Calculated properties

cubic perovskite lead metastannate by HSE06@PBE => theoretical smallest direct gap 4.149 eV; vs lab value: PbSnO3 (Fd-3m): band gap 2.8 eV (powder, UV-vis diffuse reflectance)
NbS2Cl2 (C2/m) by DFT (PBE) => theoretical smallest direct gap 1.381 eV
Mg4O7Zn3 (No. 8) by DFT (LDA) => theoretical smallest direct gap 2.703 eV
HfO7Sr3Ti (No. 107) by optB88-vdW => theoretical smallest direct gap 2.163 eV
Y2GaVO7 (Cm) by DFT (PBEsol) => theoretical smallest direct gap 3.006 eV
Sc2AlN3 (P-3m1), +1% uniaxial strain along [1-100] by hybrid DFT (HSE06) => theoretical smallest direct gap 3.084 eV
ordered Ge1.5Si1.5N4 (No. 146), ε_[0001] = +0.75%, uniaxial by PBE0@PBE => theoretical smallest direct gap 5.106 eV
GeSi7 (P-43m), -3.6% biaxial strain in the (001) plane, other dimensions held by DFT (PBE) => theoretical smallest direct gap 0.152 eV
CdFSbSr (No. 129) by GLLB-SC => theoretical smallest direct gap 1.140 eV
NaLiBi2O6 (R3) by HSE06@PBE => theoretical smallest direct gap 2.645 eV
wurtzite magnesium selenide by GW (G₀W₀@PBE) => theoretical smallest direct gap 4.141 eV; vs lab value: MgSe (zinc blende, F-43m): band gap 4.05 eV (300 K)
GeH2 (P43212), +3.38% shear strain between [100] and [001] by DFT (LDA) => theoretical smallest direct gap 1.330 eV
gallium mononitride by HSE06@PBE => theoretical smallest direct gap 3.216 eV; vs lab value: band gap 3.5 eV (hexagonal, 0 K)
ordered Hg0.5Zn0.5S (No. 160) by AM05 => theoretical smallest direct gap 0.615 eV
tungstic oxide (No. 221), (110)-plane biaxial strain: -1% by GW (G₀W₀@LDA) => theoretical smallest direct gap 2.328 eV; vs lab value: unstrained WO3 (P21/c): smallest direct gap 3.5 eV (direct optical gap, photoelectrochemical)
BaO6SrZr2 (No. 123) by HSE06@PBE => theoretical smallest direct gap 5.198 eV
wurtzite aluminium arsenide (No. 186), ε_[11-20] = -1.2%, uniaxial by HSE06@PBE => theoretical smallest direct gap 2.496 eV; vs lab value: unstrained AlAs (F-43m): smallest direct gap 3.0 eV (298 K)
Cd3Mg2Se4Te (No. 8) by HSE06@PBE => theoretical smallest direct gap 1.788 eV
titanium(IV) fluoride (No. 139) by PBE+D3(BJ) => theoretical smallest direct gap 3.061 eV
GeSi2 (No. 8) by DFT (LDA) => theoretical smallest direct gap 0.441 eV
GeMgO2 (No. 99) by HSE06@PBE => theoretical smallest direct gap 2.494 eV
As2CaMg2 (No. 164), (0001) biaxial strain, ε∥ = +1.6%, ε⊥ = 0 by GW (G₀W₀@PBE) => theoretical smallest direct gap 2.083 eV
Al8C4S3O (R3m), +1% biaxial strain in the (0001) plane by HSE06@PBE => theoretical smallest direct gap 1.279 eV
AuCuO (No. 67), under an applied pressure of 3 GPa by PBE+D4 (remark: doubtful: the gap is so narrow that the bands may be crossed or inverted) => theoretical smallest direct gap 0.123 eV